HSE06 predicts that Zr4B2SnGe [P-6m2] (cell parameters taken from Nb4B2SnGe) has a theoretical band gap of 0.00 eV. HSE06 gives Pt2Sn [I4/mmm] a theoretical band gap of 0.00 eV. PBEsol predicts that VMo5Ge2 [P-4m2] has an elastic constant C33 of 459.1 GPa, an elastic constant C44 of 115.7 GPa, a Poisson's ratio (Hill average) of 0.278, a longitudinal speed of sound in a polycrystal of 6.603 km/s, a transverse speed of sound in a polycrystal of 3.659 km/s and an elastic Debye temperature of 498.0 K. LDA predicts that Ru2Co [C2/c] has a net moment of 0.00 μB per atom. PBEsol gives MoNiAl2 [Fm-3m] ((001)-plane biaxial strain: +1%) (remark: without LO-TO splitting) a top optical phonon of 326 cm⁻¹. rigid-ion Morse (force field) predicts that K2NiF4-type calcium orthosilicate has a volume of 11.0 Å³ per atom. As measured, Ca2SiO4 (P21/c) has a volume of 12.32 Å³/atom (diffraction). HSE06 predicts that actinium sesquioxide [P-3m1] (under 12 GPa pressure) has a theoretical band gap of 5.23 eV. vdW-DF-C09 gives NaAlS2 [P-3m1] a volume of 18.1 Å³ per atom.